First-principles data

chalcopyrite silver gallium ditelluride by HSEsol -> atomic volume 29.7 Å³ per atom [measured: volume 29.51 Å³/atom (diffraction)]
pseudobrookite-type magnesium dititanate by AM05 -> atomic volume 11.3 Å³ per atom [measured: volume 11.37 Å³/atom (diffraction)]
C40 CrSi2 (P6222) by r2SCANh -> atomic volume 11.4 Å³ per atom [measured: volume 12.02 Å³/atom (diffraction)]
Heusler Pd2HfGa by HSE06+D3 -> atomic volume 15.6 Å³ per atom
Rb2AgVS4 (Fddd) by DFT (PBEsol) -> atomic volume 27.3 Å³ per atom [measured: volume 28.16 Å³/atom (diffraction)]
Pb4(BO3)2(SO4) (P21/c) by BEEF-vdW -> atomic volume 15.8 Å³ per atom [measured: volume 14.55 Å³/atom (294 K, diffraction)]
mercury dichloride (HgCl2) (Pnma) by revPBE+D3 -> atomic volume 27.5 Å³ per atom [measured: volume 27.37 Å³/atom (diffraction)]
manganese tetraboride (MnB4) (P21/c) by revPBE -> atomic volume 7.3 Å³ per atom [measured: MnB4 (C2/m): volume 7.33 Å³/atom (diffraction)]
RuGa2 (Fddd) by vdW-DF-cx -> atomic volume 14.0 Å³ per atom
beryllium telluride (BeTe) (F-43m) by HSE06+D3 -> atomic volume 21.3 Å³ per atom
tetraboron carbide (B4C) (Cm) by vdW-DF-cx -> atomic volume 7.3 Å³ per atom
green phase Er-211 by r2SCAN meta-GGA -> atomic volume 13.3 Å³ per atom [measured: volume 13.40 Å³/atom (diffraction)]
holmium diboride (HoB2) (P6/mmm) by PBE+D3 -> atomic volume 11.6 Å³ per atom [measured: volume 11.85 Å³/atom (diffraction)]
L10 iron platinum by HSE06 hybrid DFT -> atomic volume 14.3 Å³ per atom [measured: volume 13.70 Å³/atom (diffraction)]
Zr2Ag (I4/mmm) by BEEF-vdW -> atomic volume 21.8 Å³ per atom [measured: volume 21.08 Å³/atom (diffraction)]
delta-MoN (P63mc) by revTPSS -> atomic volume 10.0 Å³ per atom [measured: volume 10.01 Å³/atom (diffraction)]
Ta3N5 (Cmcm) by LAK -> atomic volume 13.0 Å³ per atom [measured: volume 12.82 Å³/atom (diffraction)]
gadolinium ferrite perovskite by PBE+U -> atomic volume 11.8 Å³ per atom [measured: volume 11.50 Å³/atom (diffraction)]
LuCoC2 (Amm2) by optB88-vdW -> atomic volume 11.4 Å³ per atom
Cs2HgSe2 (Pbam) by BLYP -> atomic volume 48.2 Å³ per atom [measured: volume 39.83 Å³/atom (100 K, diffraction)]
Ba2ZrS4 (I4/mmm) by LAK -> atomic volume 28.8 Å³ per atom
bcc metallic lithium by optB86b-vdW -> atomic volume 20.4 Å³ per atom [measured: volume 21.61 Å³/atom (293 K, diffraction)]
potassium triborate (KB3O5) (P21/c) by MACE-MPA-0 (a learned potential that was trained on PBE), at its own relaxed structure and not DFT's -> atomic volume 12.7 Å³ per atom
t-zirconium oxide by HSE06 hybrid DFT -> atomic volume 11.2 Å³ per atom [measured: volume 11.16 Å³/atom (diffraction)]